Calculations on HgIn (No. 166) with PBE yield a lattice constant a of 3.564 Å and a lattice constant c of 14.75 Å. In experiments on it, a = 3.592, c = 13.072 Å (diffraction).